{"compound": "Hf3Te2", "space_group": "I4/mmm, No. 139", "measured": "a = 3.684, c = 17.901 Å (cell quoted from ICSD entry 75936)", "method": "r2SCAN+D3(BJ)", "unit-cell parameter a [Å]": 3.678, "c lattice constant [Å]": 18.21, "density ρ [g/cm³]": 10.66, "average nearest-neighbor distance [Å]": 2.933, "average distance between Te and its 5 nearest neighbours [Å]": 2.933}
{"compound": "Fe4Pd5", "space_group": "I4/mmm, No. 139", "method": "PBEsol", "unit-cell parameter a [Å]": 7.967, "c lattice constant [Å]": 3.794, "density ρ [g/cm³]": 10.42, "average nearest-neighbor distance [Å]": 2.589}
{"compound": "Pt3CuAl2", "space_group": "P3m1, No. 156", "method": "r2SCAN", "unit-cell parameter a [Å]": 2.833, "c lattice constant [Å]": 12.66, "density ρ [g/cm³]": 13.26, "average nearest-neighbor distance [Å]": 2.554, "smallest first-neighbour distance of copper [Å]": 2.616, "longest Cu–neighbour distance in the first coordination sphere [Å]": 2.833}
{"compound": "Si2N2O", "space_group": "Cmc21", "system": "+4.5% biaxial strain in the (001) plane", "measured": "Si2N2O (Cmc21): a = 8.891, b = 5.478, c = 4.83 Å (diffraction, on the paper's own axes); unstrained Si2N2O (orthorhombic, Cmc21): density = 2.81 g/cm³ (theoretical (full) density)", "method": "r2SCAN", "unit-cell parameter a [Å]": 9.288, "b-axis lattice constant [Å]": 5.749, "c lattice constant [Å]": 4.775, "density ρ [g/cm³]": 2.610, "average nearest-neighbor distance [Å]": 1.690, "smallest first-neighbour distance of silicon [Å]": 1.662}
{"compound": "CaMgTe2", "space_group": "R-3m", "system": "-3.6% biaxial strain in the (0001) plane", "method": "r2SCAN", "unit-cell parameter a [Å]": 4.199, "c lattice constant [Å]": 21.96, "density ρ [g/cm³]": 4.748, "average nearest-neighbor distance [Å]": 2.994, "smallest first-neighbour distance of tellurium [Å]": 2.949, "longest Te–neighbour distance in the first coordination sphere [Å]": 3.131}
{"compound": "CaCuTeF", "space_group": "P4/nmm, No. 129", "system": "(001) in-plane biaxial strain of -0.75%", "method": "HSE06", "unit-cell parameter a [Å]": 4.054, "c lattice constant [Å]": 9.249, "density ρ [g/cm³]": 5.467, "average nearest-neighbor distance [Å]": 2.523, "smallest first-neighbour distance of tellurium [Å]": 2.661, "longest Te–neighbour distance in the first coordination sphere [Å]": 2.661}
{"compound": "Ba2In2O5", "space_group": "C2/m", "method": "r2SCAN", "unit-cell parameter a [Å]": 11.83, "b-axis lattice constant [Å]": 4.346, "c lattice constant [Å]": 6.357, "density ρ [g/cm³]": 6.279, "average nearest-neighbor distance [Å]": 2.198, "conventional unit cell angle β [deg]": 109.0}
{"compound": "bismuth tellurobromide", "space_group": "P2_1/m, No. 11", "measured": "BiTeBr (P3m1): density = 6.65 g/cm³ (experimental density)", "method": "HSE06+D3", "unit-cell parameter a [Å]": 7.336, "b-axis lattice constant [Å]": 4.281, "c lattice constant [Å]": 7.501, "density ρ [g/cm³]": 6.283, "average nearest-neighbor distance [Å]": 3.033, "conventional unit cell angle β [deg]": 110.9}
{"compound": "BaSrMgMoO6", "space_group": "F-43m, No. 216", "system": "P = 20 GPa", "method": "r2SCAN", "unit-cell parameter a [Å]": 7.712, "density ρ [g/cm³]": 6.390, "average nearest-neighbor distance [Å]": 2.061, "smallest first-neighbour distance of molybdenum [Å]": 1.883, "longest Mo–neighbour distance in the first coordination sphere [Å]": 1.883, "volume change [%]": -10.50}
{"compound": "InGa2AlN2As2", "space_group": "Pm, No. 6", "method": "r2SCAN", "unit-cell parameter a [Å]": 6.391, "b-axis lattice constant [Å]": 3.565, "c lattice constant [Å]": 6.402, "density ρ [g/cm³]": 5.503, "average nearest-neighbor distance [Å]": 2.133, "conventional unit cell angle β [deg]": 108.3}
{"compound": "CoPd3", "space_group": "P4/mmm, No. 123", "system": "(001) in-plane biaxial strain of +2%", "method": "PBEsol", "unit-cell parameter a [Å]": 2.750, "c lattice constant [Å]": 7.317, "density ρ [g/cm³]": 11.35, "average nearest-neighbor distance [Å]": 2.617, "smallest first-neighbour distance of cobalt [Å]": 2.573, "longest Co–neighbour distance in the first coordination sphere [Å]": 2.750}
{"compound": "zinc-blende InSb", "space_group": "F-43m", "system": "+3% biaxial strain in the (111) plane", "measured": "unstrained InSb (F-43m): a = 6.479 Å (298 K), density = 5.78 g/cm³ (300 K)", "method": "r2SCAN", "unit-cell parameter a [Å]": 6.652, "density ρ [g/cm³]": 5.345, "average nearest-neighbor distance [Å]": 2.846, "smallest first-neighbour distance of antimony [Å]": 2.846, "longest Sb–neighbour distance in the first coordination sphere [Å]": 2.893, "lattice strain Δd/d_0 of the (111) planes [%]": -1.654}